Calculated properties

At the r2SCAN level, zinc-blende CdTe (F-43m) shows a volume of 35.3 Å³/atom. Experiment gives it a volume of 34.01 Å³/atom (diffraction).